TlIn₃ZrTe₄ in P1̄, triclinic by MACE-MPA-0 (machine-learned potential) -> cell volume per atom 33 Å³/atom
GaAl₄P₄As (100) in Imm2, orthorhombic, 7.8 Å thin film by HSE06 hybrid DFT -> mean nearest-neighbor separation 2.340 Å, extent of the slab's atomic coordinates along the surface normal 6.519 Å, closest atom–atom distance 2.317 Å
Co₃NiAl₃ (112̄0) in R3m, rhombohedral, 6.6 Å thin film by r2SCAN meta-GGA (remark: doubtful) -> surface formation energy 1.6 J/m^2
ZrTaC₂ (010) in C2/m, monoclinic, 8.0 Å thin film by BLYP (remark: doubtful: it includes the strain energy of another functional's geometry) -> surface formation energy 2.8 J/m^2
YCuOSe in P4/nmm, tetragonal, Zn-on-Cu substitution, on 1 of 8 sublattice sites by r²SCAN+D3(BJ)-ATM -> energy of substitution 1.4 eV
LaSi (lanthanum monosilicide) in Cmcm, orthorhombic by DFT (PBEsol) -> bulk modulus K 70 GPa
Pd₃NiCu₂ in P4/mmm, tetragonal by HISS -> calculated Eg 0.0 eV
Ba2La2Si3Ge in Cm by MS-B86bl -> N(E) within ~0.4 eV of EF 0.651 states/eV per atom
chalcopyrite AgGaSe2 in I-42d, Te substituting for Ga, 25% Te by r2SCAN meta-GGA -> calculated widest band gap in the vicinity of the Fermi level 0.340 eV, calculated E_LUMO − E_HOMO 0.340 eV [expt.: undoped AgGaSe2 (I-42d): band gap = 1.79 eV (single crystal, 80 K, optical absorption edge)]
Ba₂ThCu₂S₅ in C2/m, monoclinic, neutral S on the Cu site, supercell of 30 atoms by r2SCAN meta-GGA -> total spin moment per cell 1 μB, largest local spin magnetic moment μ_spin 0.160 μB
CuVO₃ (010) in Cm, monoclinic, 11.0 Å thin film by DFT-LDA (remark: doubtful: the gap is so narrow that the bands may be crossed or inverted) -> calculated direct gap Eg,dir 0.122 eV
BaPbZr₂O₆ in Cm, monoclinic, neutral Cu interstitial, 30 atoms per supercell, pure elements as reference by r2SCAN meta-GGA -> E_f 3.0 eV